Computed values

In experiments on CsAuF6 (R-3), a = 7.81 Å (powder XRD). Within HSE06, CsAuF6 in R-3, #148 is found to have a lattice parameter a of 8.103 Å, a unit cell dimension c of 8.195 Å, a crystal density of 4.745 g/cm³ and a mean nearest-neighbour (NN) spacing of 2.060 Å.

When unstrained Nb2GaC (H phase (Cr2AlC type), P63/mmc) is measured, a = 3.13 Å. When unstrained Nb2GaC (P63/mmc) is measured, the density is 7.73 g/cm³. Within r2SCAN, Nb2GaC MAX phase ([0001] axis strained uniaxially by +1%) is found to have a lattice parameter a of 3.127 Å, a unit cell dimension c of 13.69 Å, a crystal density of 7.665 g/cm³, a mean nearest-neighbour (NN) spacing of 2.349 Å, a shortest center-to-vertex distance in the Ga coordination polyhedron of 2.838 Å and a longest Ga–neighbour distance in the first coordination sphere of 3.127 Å.

Ca3In2O6 in I4/mmm, #139 was studied in r2SCAN, where its lattice parameter a equals 4.064 Å, its unit cell dimension c equals 19.42 Å, its crystal density equals 4.618 g/cm³, its mean nearest-neighbour (NN) spacing equals 2.125 Å, its shortest center-to-vertex distance in the O coordination polyhedron equals 2.058 Å and its longest O–neighbour distance in the first coordination sphere equals 2.157 Å.

Ba2MnNiAs2N in P1, #1 (uud state) was studied in PBEsol, where its lattice parameter a equals 4.049 Å, its b-axis length equals 6.037 Å, its unit cell dimension c equals 6.684 Å, its crystal density equals 6.454 g/cm³ and its mean nearest-neighbour (NN) spacing equals 2.240 Å.